Computed values

Ca2LaTaO6 (C2/m) by PBEsol => lowest zone-centre optic mode frequency (negative when imaginary) -38.63 cm-1, mean high-frequency relative permittivity 4.510, n_∞ (orientational average) 2.124
monoclinic Ga2Al2AsSb3 (Cm, monoclinic) by r2SCAN => average electron effective mass 0.09 m0
rhombohedral SrBi2S4 (R-3m, rhombohedral) by GAM => average electron effective mass 0.34 m0
Lu2Zn2AsSbO2 (P4mm) by r2SCAN (remark: without LO-TO splitting) => top zone-centre optical mode 507 cm-1
Ba2MgIn3 (Cm), +0.75% biaxial strain in the (001) plane by mBEEF => N(E) within ~0.2 eV of E_F 0.495 states/eV per atom
BeZn4Te5 (R3m) by r2SCAN => theoretical direct band gap 2.059 eV
LaCu2InO4 (P-3m1) by r2SCAN+rVV10 => average electron effective mass 0.48 m0
orthorhombic Ru7Cu (Cmm2, orthorhombic) by PBEsol => bulk modulus B 318 GPa
Mg6Pd2Ga (P-3m1) by HISS => theoretical band-gap energy 0.00 eV
monoclinic Cu2CoIrS4 (Pm, monoclinic) by N12 => formation energy -0.25 eV atom⁻¹
tetragonal Zn4Ag4Ge (I4/mmm, tetragonal) by optB88-vdW => theoretical band-gap energy 0.00 eV
Fe3Ge (Pm-3m), -0.8% biaxial strain in the (001) plane by mBEEF => N(E) within ~0.2 eV of E_F 0.497 states/eV per atom, ⟨v_F⟩ 4.470 10⁵ m/s, degree of spin polarisation around E_F 6.79 %, max. atomic spin moment m_s 2.575 μ_B, strain energy per atom 0.408 meV atom⁻¹, average in-plane normal stress (+ tensile, − compressive) -1.128 GPa [experimental value: unstrained Fe3Ge (Pm-3m): ordered moment 2.2 μB (for Fe, by magnetisation measurements)]
NbRh (P4/mmm) by SCAN => volume per atom 15.5 Å³/atom [experimental value: volume 15.38 Å³/atom (diffraction)]
tetragonal Lu2ScInO (P4/mmm, tetragonal), at the lattice parameters of Y2ScInO by PBEsol (remark: without LO-TO splitting) => top zone-centre optical mode 416 cm-1
tetragonal Cd2Zn3Te5 (I-4m2, tetragonal) by PET-OMat-S (machine-learned potential) => Voigt–Reuss–Hill shear modulus 18.12 GPa, Young's modulus (Voigt–Reuss–Hill average) 47.10 GPa, elastic stiffness c11 67.18 GPa, elastic stiffness c12 18.04 GPa, elastic stiffness c13 31.84 GPa, elastic stiffness c33 55.20 GPa
orthorhombic CaLaMg4 (Immm, orthorhombic) by HSE06 => bulk modulus B 28 GPa